DFT results

## orthorhombic NaCuHfSe3 (space group Pnma, orthorhombic), +3.6% uniaxial strain along [001]
DFT-PBEsol results
atomic volume: 22.0 Å^3/atom
expt.: unstrained NaCuHfSe3 (Pnma): volume 22.00 Å³/atom (diffraction)

## CdCoO2 (space group R-3m), -2.4% biaxial strain in the (11-20) plane
MACE-MPA-0 (machine-learned potential) results
atomic volume: 11.5 Å^3/atom